Simulation summary

Formula  Space group  Case  Theory  Net moment [μB/atom]  experiment
CdNi2Br6  -  2D form  PBE+U  0.44  -
rhombohedral MnCo3  No. 166  -1.5% biaxial strain in the (0001) plane, other dimensions held  GGA-PBE  1.95  unstrained Co0.75Mn0.25 (alloy, Fm-3m): saturation moment per atom = 0.5 μB (magnetisation)
tetragonal RhCo2Pt3  No. 123  -  GGA-PBE  0.80  -
orthorhombic FeAgSnSb  No. 31  -  DFT-LDA  0.51  -